Simulation summary

Ti2ZrPb3O9 in P4mm; DFT-PBE; lowest optical phonon at the zone centre (negative if imaginary) 28.33 cm⁻¹
V3La2K2O10 in I4/mmm; CHGNet 0.3.0 (machine-learned potential); lowest optical phonon at the zone centre (negative if imaginary) 30.68 cm⁻¹
Al2CS in R3m, [11-20] axis strained by +2%, remaining dimensions unchanged; DFT-PBE; lowest optical phonon at the zone centre (negative if imaginary) 149.5 cm⁻¹
Pb2SeTe in R-3m, +2% biaxial strain in the (0001) plane; GFN1-xTB (tight binding); lowest optical phonon at the zone centre (negative if imaginary) -62.35 cm⁻¹
ordered In0.4Ga0.6Sb in R3m; SevenNet-l3i5 (machine-learned potential); lowest optical phonon at the zone centre (negative if imaginary) 23.44 cm⁻¹
CdS (cadmium sulfide) in P63/mmc, +2% strain applied along the [11-20] axis; DFT-PBEsol; lowest optical phonon at the zone centre (negative if imaginary) 51.99 cm⁻¹
Ir2Pd in I4/mmm, -1.6% biaxial strain in the (001) plane; PET-OMat-S (machine-learned potential); lowest optical phonon at the zone centre (negative if imaginary) 115.4 cm⁻¹
Cd7SeSTe5 in Cm; Stillinger-Weber (force field); lowest optical phonon at the zone centre (negative if imaginary) 50.74 cm⁻¹
NbFePb2O6 in Pmm2; PET-OMat-S (machine-learned potential); lowest optical phonon at the zone centre (negative if imaginary) 35.36 cm⁻¹
Cu7Ni in C2/m; DFT (LDA); lowest optical phonon at the zone centre (negative if imaginary) 130.3 cm⁻¹
Cd2SbCl in P3m1; DFT-PBE; lowest optical phonon at the zone centre (negative if imaginary) 29.56 cm⁻¹
SnTaC2 in P-4m2; DFT-PBEsol; lowest optical phonon at the zone centre (negative if imaginary) 107.4 cm⁻¹
gray antimony (Sb); SevenNet-0 (machine-learned potential); lowest optical phonon at the zone centre (negative if imaginary) 97.21 cm⁻¹
AlB3N4 in Imm2, at 1.5 GPa; GFN1-xTB (tight binding) (remark: doubtful: it relaxed to a cell whose proportions differ from the given one's by over 8%); lowest optical phonon at the zone centre (negative if imaginary) -326.0 cm⁻¹
InAlAsBi in R3m, on the lattice of InAlAsSb; DFT (LDA); lowest optical phonon at the zone centre (negative if imaginary) 35.05 cm⁻¹
Mo2Pb3O7 in I4/mmm; DFT-PBEsol; lowest optical phonon at the zone centre (negative if imaginary) -47.69 cm⁻¹
CoPtFe in P3m1; PET-OMat-S (machine-learned potential); lowest optical phonon at the zone centre (negative if imaginary) 68.59 cm⁻¹
CdPTe3 in C2/m; PET-OMAD-S+D3(BJ) (machine-learned potential); lowest optical phonon at the zone centre (negative if imaginary) -33.74 cm⁻¹
HgI2, sheet; DFT-PBEsol; lowest optical phonon at the zone centre (negative if imaginary) 21.67 cm⁻¹
LiInSe2 (lithium indium diselenide) in Pna21; DFT-PBEsol; lowest optical phonon at the zone centre (negative if imaginary) 40.32 cm⁻¹; mean electronic relative permittivity 5.964; long-wavelength refractive index (mean over directions) 2.442 [expt.: refractive index 2.4758 (single crystal, at 600 nm, greatest principal value, as-grown crystal, n_Z)]
Ga2YLuO6 in Imm2; MACE-MPA-0 (machine-learned potential); lowest optical phonon at the zone centre (negative if imaginary) -88.75 cm⁻¹
BiOBr (bismuth oxybromide) in P4/nmm, same cell size and shape as BiOCl; PBE+D3(BJ); lowest optical phonon at the zone centre (negative if imaginary) 76.39 cm⁻¹; mean electronic relative permittivity 7.590; long-wavelength refractive index (mean over directions) 2.755; birefringence (extraordinary less ordinary index) -0.233 [expt.: BiOBr (layered BiOBr, P4/nmm): refractive index 2.2 (nanostructure, at 1550 nm, in the basal plane, spectral ellipsometry)]
zinc-blende GaAs in F-43m, -1.6% biaxial strain in the (001) plane; Tersoff (force field); lowest optical phonon at the zone centre (negative if imaginary) 356.2 cm⁻¹
TiMoHf2O8 in Pm; MACE-MPA-0 (machine-learned potential) (remark: not the ground state); lowest optical phonon at the zone centre (negative if imaginary) 28.19 cm⁻¹